Simulation summary

Within PBEsol, Te substituting for Sb in Ga3PAsSb in P3m1 (11.1% Te) is found to have a unit-cell parameter a of 4.062 Å, a c-axis length of 9.995 Å, a doped-site bond distance d_avg, averaged over the 4 nearest neighbours of 2.673 Å and a relative change in mean atomic volume of 0.531 %.
CFeO2Sr in #123 was studied in PBE, where its unit-cell parameter a equals 4.053 Å and its c-axis length equals 3.642 Å.
Within PBE+D3(BJ), MoS4W in #187 is found to have a unit-cell parameter a of 3.152 Å and a c-axis length of 12.12 Å.
Cs substituting for K (4-fold site) in K3TaO8 in I-42m (1 in 6) was studied in r²SCAN, where its unit-cell parameter a equals 6.941 Å, its c-axis length equals 7.830 Å, its doped-site bond distance d_avg, averaged over the 4 nearest neighbours equals 2.892 Å and its relative change in mean atomic volume equals 4.659 %.
CGeSiSn in #156 was studied in PBEsol, where its unit-cell parameter a equals 3.705 Å and its c-axis length equals 6.173 Å.
When Mo2C (Pbcn) is measured, a = 4.733, b = 6.029, c = 5.205 Å (orthorhombic beta phase, 300 K, Pbcn setting, powder XRD, on the paper's own axes) and the density is 9.06 g/cm³ (orthorhombic, X-ray density). Within PBE, Mo2C in Pbcn is found to have a unit-cell parameter a of 4.739 Å, a cell length b of 6.062 Å, a c-axis length of 5.218 Å, a crystal density of 9.037 g/cc, a mean NN distance of 2.097 Å and a minimum nearest-neighbour distance of 2.097 Å.
Cd2SeTe3Zn2 in #25 was studied in PBE, where its unit-cell parameter a equals 4.428 Å, its cell length b equals 8.901 Å, its c-axis length equals 6.321 Å, its crystal density equals 5.449 g/cc, its mean NN distance equals 2.655 Å and its average distance between Cd and its 4 nearest neighbours equals 2.804 Å.
Within r²SCAN, WMoSi2C4 in P3m1 is found to have a unit-cell parameter a of 3.097 Å and a c-axis length of 11.06 Å.